## indium bismuth selenide (InBiSe2) [R3m, rhombohedral], (11-20) slab, 4.2 Å thin film
HSE06 results
calculated Eg^dir: 2.328 eV

## BeCd2SeTe2 [I-4m2, tetragonal], (100) slab, 4.2 Å thin film
HSE06 results
calculated Eg^dir: 2.492 eV

## platinum telluride (PtTe), film, in (101) orientation,, thickness ~14 Å, S replacing the outermost Te atoms
HSE06 results
calculated Eg^dir: 1.267 eV

## ordered In0.75Ga0.25Se0.75S0.25 [Pmc21, orthorhombic]
HISS results
calculated Eg^dir: 1.792 eV
hole effective mass (harmonic mean over directions): 0.368 mₑ

## ZrSn2S5Se [Cm, monoclinic], 2D form, layer number N = 1
HISS results
calculated Eg^dir: 2.183 eV
hole effective mass (harmonic mean over directions): 0.314 mₑ

## calcium carbonate [P-1, triclinic], (001) slab, 12.5 Å thin film
HISS results
calculated Eg^dir: 7.147 eV

## Pb3SnSe3Te [P4mm, tetragonal], (110) slab, 12.6 Å thin film
HISS results
calculated Eg^dir: 0.876 eV

## ordered CdSe0.5Te0.5 [I-42d, tetragonal], (110) slab, 8.9 Å thin film
HSE06 results
calculated Eg^dir: 2.186 eV

## ordered In0.2Al0.8P0.8As0.2 [Imm2, orthorhombic], (010) slab, 7.9 Å thin film
PBEsol results
calculated Eg^dir: 1.191 eV

## tetragonal hafnium oxide, (101) slab, 8.8 Å thin film
r²SCAN results
calculated Eg^dir: 4.966 eV
measured: bulk HfO2 (phase not stated): smallest direct gap 5.9 eV

## KVCl6 [F-43m]
HISS results
calculated Eg^dir: 2.463 eV

## LiCNS [Pnma], (010) surface, 9.1 Å film
HSE06 results
calculated Eg^dir: 5.137 eV

## ordered Hf0.6Ti0.4S0.4Se1.6 [C2/m, monoclinic], 2D form, 2 ML
HSE06+D3(BJ) results
calculated Eg^dir: 0.753 eV

## BiIn3Sb2Te9 [Cm, monoclinic]
HSE06+D3(BJ) results
calculated Eg^dir: 0.601 eV

## Ca4BiTe2Br [I4/mmm, tetragonal], (100) slab, 9.4 Å thin film
HSE06 results
calculated Eg^dir: 1.885 eV

## Rb2TiBr4I2 [C2/m], (010) surface, 3.7 Å film
N12-SX results
calculated Eg^dir: 2.495 eV

## lanthanum oxide (LaO2) [Immm, orthorhombic], (010) slab, 13.2 Å thin film
HSE12+SOC results
calculated Eg^dir: 5.171 eV

## ordered Cd0.2Zn0.8S [Imm2, orthorhombic]
r2SCAN+D3(BJ) results
calculated Eg^dir: 2.372 eV
measured: Cd0.2Zn0.8S (alloy, F-43m): band gap 3.25 eV (film, 190 nm, optical absorption)

## LaTaN2O [P21/m, monoclinic], (010) slab, 3.9 Å thin film
r²SCAN results
calculated Eg^dir: 3.235 eV
measured: bulk LaTaN2O (alloy, Imma): band gap 2.0 eV (optical measurement)

## Cd2ZnTe3 [C2], (100) surface, 13.5 Å film
HSE06 results
calculated Eg^dir: 2.113 eV

## Sr2ScSbO6, film, in (010) orientation,, thickness ~11 Å, Se replacing the outermost O atoms
HISS+SOC results
calculated Eg^dir: 1.855 eV

## RhGeTe [Pbca]
r2SCAN+D3(BJ) results
calculated Eg^dir: 0.472 eV

## Cu2GeSe2Te [Imm2, orthorhombic], (100) slab, 8.1 Å thin film
r²SCAN results
remark: doubtful: the gap is so narrow that the bands may be crossed or inverted
calculated Eg^dir: 0.088 eV

## AlB2PAs2 [Imm2, orthorhombic]
SCAN results
calculated Eg^dir: 1.616 eV

## Sr2SbBr [I41/amd, tetragonal]
HISS+SOC results
calculated Eg^dir: 1.838 eV

## YbBr2 [Pnnm], (010) surface, 16.9 Å film
HSE06 results
remark: doubtful: two programs disagree under PBEsol; 4f levels left out
calculated Eg^dir: 5.644 eV

## barium magnesium arsenide (Ba2MgAs2) [Cmc21, orthorhombic], (100) slab, 6.8 Å thin film
SCAN+rVV10 results
calculated Eg^dir: 0.353 eV

## KInSbH [R3m], (11-20) surface, 13.6 Å film
HISS results
calculated Eg^dir: 1.985 eV

## cesium sodium zinc sulfide (CsNaZnS2), film, in (001) orientation,, roughly 8 angstroms thick, using the ordered phase's crystallographic axes, outermost sulfur atoms replaced by tellurium
HSE06 results
calculated Eg^dir: 2.748 eV

## sodium thallium iodide (Na4TlI5) [Immm, orthorhombic], (010) slab, 13.2 Å thin film
HSE06 results
calculated Eg^dir: 4.225 eV

## Pb4SnSe2Te3 [Imm2]
HSE12s results
calculated Eg^dir: 0.633 eV

## ordered In0.6Al0.4P0.6Sb0.4 [R3m, rhombohedral], (11-20) slab, 8.4 Å thin film
HSE06 results
calculated Eg^dir: 1.882 eV